Computed values

Ga3Al2N2Sb3 [Cm], (010) surface, 5.7 Å film by vdW-DF3-opt2 => CBM depth below vacuum 4.50 eV
Sn$_4$S$_3$SeTe$_4$ [P3m1], point defect $\mathrm{v_{Te}}^{0}$ (site 1 of 4), 36-atom cell, μ$_i$ = μ$_i$(pure element) by r2SCAN+rVV10 (remark: doubtful: the cells may differ in a second way, such as a distortion that only some of them made, so their differences needn't come from the stated change) => defect formation energy 0.46 eV
Ti6V6Mn2Cu [Fmmm] by r2SCAN => E$_f$ -0.02 eV per atom
Y$_8$Si$_3$Te$_3$Se [R$\bar{3}$m], point defect $\mathrm{v_{Te}}^{0}$, cell size N$_{atoms}$ = 30 by HSE06 => DOS within ~0.4 eV of E$_F$ 0.372 states/eV per atom
SnGeC8 [Cm] by HSE06 => computed energy band gap 0.82 eV
Sr$_3$Rh$_4$Zn$_2$ [C2/m] by PET-OMAD-S (machine-learned potential) => bulk modulus B$_0$ 76 GPa
Ir$_5$RhPt$_2$Al$_8$ [Fmmm] by PET-OMat-S (machine-learned potential) => E$_f$ -0.95 eV per atom
BaCd$_2$ [Imma], point defect $\mathrm{Sr_{Ba}}$, 1-in-8 replacement by vdW-DF-cx (remark: doubtful: it includes the strain energy of another functional's geometry) => energy of substitution -0.01 eV
Ru$_3$Rh [Imm2] by HSE06 => DOS within ~0.2 eV of E$_F$ 0.700 states/eV per atom, mean Fermi velocity ⟨v$_F$⟩ 6.379 10⁵ m/s
Sr2GeSe4 [Ama2], Cl substituting for Se (3-fold site), 1 in 16 by HSE06 => energy of substitution -0.09 eV
Ta$_4$IrC$_2$ [Cmcm], point defect $\mathrm{v_{Ta}}^{0}$ (4-fold site), 42-atom cell, μ$_i$ = μ$_i$(pure element) by BEEF-vdW (remark: doubtful: it includes the strain energy of another functional's geometry) => defect formation energy 4.62 eV
ordered Sn$_{0.5}$Ge$_{0.5}$(001) surface [Pmma], H-terminated 18.5 Å slab by rSCAN => workfunction 4.62 eV
KCuTe [P$\bar{6}$m2], point defect $\mathrm{v_{K}}^{0}$, 24-atom cell, μ$_i$ = μ$_i$(pure element) by PBEsol (remark: doubtful) => defect formation energy 1.81 eV
SeO$_2$ [P2$_1$2$_1$2$_1$], point defect $\mathrm{Cl_{O}}$ (1-fold site), 1-in-16 replacement by HISS => computed widest gap in the density of states around E$_F$ 3.030 eV, computed electronic gap between occupied and empty levels 3.030 eV, net μ$_{spin}$ per cell 1 Bohr magnetons, maximum site-projected spin moment 0.239 Bohr magnetons
ThCr2Si2-type RbCo$_2$Se$_2$ by r2SCAN+rVV10 => DOS within ~0.2 eV of E$_F$ 0.527 states/eV per atom, spin polarization around the Fermi energy -59.81 %, maximum site-projected spin moment 2.217 Bohr magnetons; vs experimental value: ordered moment = 0.59 μB (single crystal, for Co, SQUID-VSM magnetisation)
TaMoCuAl$_8$ [Cm], point defect $\mathrm{v_{Al}}^{0}$ (next to 8 Al, 2 Mo and 2 Ta), cell size N$_{atoms}$ = 33 by PBEsol (remark: doubtful: the average over energy may be far from the value at the Fermi level itself, and can even change the other way) => DOS within ~0.4 eV of E$_F$ 0.328 states/eV per atom